MACE-MPA-0 (machine-learned potential) run on LiCdInTeSe2 in P1, triclinic finished: mean atomic volume = 30.0 Å^3/atom
r2SCAN run on Si2GeSn in Ama2 finished: length of lattice vector a = 4.047 angstrom, cell length b = 11.61 angstrom, c = 8.234 angstrom, ρ = 4.247 g/cm^3, average nearest-neighbor distance = 2.459 angstrom, d_min (non-H atoms only) = 2.435 angstrom
HSE06 run on D024 TiPd3, substitutional Mg on the Ti site (site 2 of 2), substituted fraction x = 1/12 finished: DOS near E_F (about ±0.4 eV) = 0.130 states/eV per atom
HSE06 run on InGa2AlSe6 in C2/c, monoclinic, (001) surface plane, 9.8 Å thick layer finished: ionization energy = 6.60 eV
r²SCAN+rVV10 run on fergusonite lutetium tantalate in C2/c, monoclinic, substitutional Al on the Ta site, substituted fraction x = 1/4 finished: substitutional energy = 5.52 eV
revTPSS run on Pb4SnSSe4 in R3m, rhombohedral, (11-20) surface plane, 8.5 Å thick layer (remark: doubtful: it includes the strain energy of another functional's geometry) finished: E_surf = 0.31 J/m²
r2SCAN run on Sc2In3GaN6 in C2/m, monoclinic, (100) surface plane, 9.6 Å thick layer finished: E_surf = 1.95 J/m²
HSE06 run on AgAuPdSn in F-43m, cubic, (110) surface plane, 13.8 Å thick layer finished: DOS near E_F (about ±0.2 eV) = 0.277 states/eV per atom
PET-MAD-S 1.6 (machine-learned potential) run on InAlAs2 in P3m1, (11-20) surface, 4.1 Å film finished: E_surf = 0.52 J/m²
HSE06 run on Ba2LaTaO6 in R-3, rhombohedral, substitutional Zr on the Ba site, substituted fraction x = 1/8 finished: calculated largest energy gap near the Fermi level = 3.689 eV, calculated energy separation between the highest filled and lowest empty states = 1.487 eV
PBEsol run on SrMg2WN4 in Pmn21, orthorhombic, neutral Mg self-interstitial, 32-atom supercell, referenced to the pure elements finished: formation enthalpy = 3.89 eV
r²SCAN+SOC run on CaPtPdIn in F-43m, cubic, (110) surface plane, 7.1 Å thick layer finished: E_surf = 0.79 J/m²
r2SCAN run on MgCuP in P-62m, hexagonal finished: mean atomic volume = 14.6 Å^3/atom
PBEsol run on Sc5AlN6 in Pmmm, orthorhombic, neutral Sc vacancy (site 3 of 3), 48-atom host supercell (remark: doubtful) finished: total spin moment per cell = 0.948 Bohr magnetons
OFR2 run on Ta2CoIrGe2 in Pmc21 (remark: doubtful: it includes the strain energy of another functional's geometry) finished: formation energy from the elements = -0.44 eV per atom
HSE06 run on Ba3CaGe2O8 in P-3m1, Se substituting for O (2-fold site), 1 in 16 (remark: doubtful: two programs disagree under PBEsol) finished: substitutional energy = 2.84 eV
LDA run on HfSnGe2O8 in Cmmm, orthorhombic finished: average high-frequency dielectric constant = 4.482, orientationally averaged refractive index in the long-wavelength limit = 2.117
PBEsol+D3(BJ) run on CdAlSbS in R3m, rhombohedral, (11-20) surface plane, 6.4 Å thick layer finished: EA = 4.13 eV
PET-MAD-S 1.6 (machine-learned potential) run on beta-MoGe2 in I4/mmm, Sc substituting for Ge, 1 in 18 finished: substitutional energy = -0.83 eV
HSE06 run on KSmS2 in R-3m, rhombohedral (remark: doubtful: the run may have ended in a false, metastable or unconverged electronic or spin state) finished: DOS near E_F (about ±0.2 eV) = 0.743 states/eV per atom, electron spin polarization in an energy window around E_F = 100 %, largest on-site spin moment = 5.246 Bohr magnetons
PBEsol run on NbFeGe in Pnma, orthorhombic, (010) surface plane, 9.5 Å thick layer finished: net magnetization = 0.32 μB per atom
SevenNet-l3i5 (machine-learned potential) run on Hf2TiSnTe2S6 in Pm, monoclinic (remark: doubtful: it includes the strain energy of another functional's geometry) finished: Hf2TiSnS8–Hf2TiSnTe8 mixing energy (P2/m endmembers as reference) = -19.46 meV atom⁻¹
SCAN+rVV10 run on Hf5TiN5 in C2/m, monoclinic (remark: doubtful: it includes the strain energy of another functional's geometry) finished: formation energy from the elements = -1.84 eV per atom
PBEsol run on RhZn2Al6 in P31m, neutral Zn-on-Al antisite (13-fold site), 27-atom cell finished: DOS near E_F (about ±0.4 eV) = 0.364 states/eV per atom
r²SCAN+D3(BJ) run on InGaS3 in Cmc21, orthorhombic, 2D slab, 2-layer finished: calculated energy gap = 2.50 eV [measured: bulk InGaS3 (P61): band gap 2.73 eV (imaging spectroscopic ellipsometry)]
LDA run on PtAg5 in P-62m, hexagonal, (10-10) surface plane, 8.5 Å thick layer finished: electron work function = 4.49 eV
PBEsol run on Y5Ru4Ga in P4/mmm, tetragonal finished: formation energy from the elements = -0.33 eV per atom
vdW-DF2 run on AgZnGaS3 in P1, triclinic finished: calculated energy gap = 0.31 eV
SOGGA run on calcium hexafluorotitanate in Fm-3m, cubic, (001) surface plane, 8.2 Å thick layer (remark: doubtful: it includes the strain energy of another functional's geometry) finished: E_surf = 0.26 J/m²
rVV10 run on 2H-MoS2 in P63/mmc, Ce substituting for Mo, 1 in 8 (remark: doubtful: the moment doesn't fit the electron count, so bands are partly filled on this k-mesh) finished: calculated largest energy gap near the Fermi level = 0.226 eV, calculated energy separation between the highest filled and lowest empty states = 0.000 eV
PBEsol run on lanthanum niobate in Cmc21, orthorhombic finished: calculated lowest direct bandgap = 3.134 eV [measured: LaNbO4 (C2/c): optical gap 4.35 eV (from a fit that allows for excitons, at an unstated temperature, by diffuse reflectance, on a powder)]
SevenNet-l3i5 (machine-learned potential) run on Fe2SnPb3 in Fmm2 finished: aggregate shear-wave velocity V_S = 1.197 km/s, Debye temperature (elastic) = 145.1 K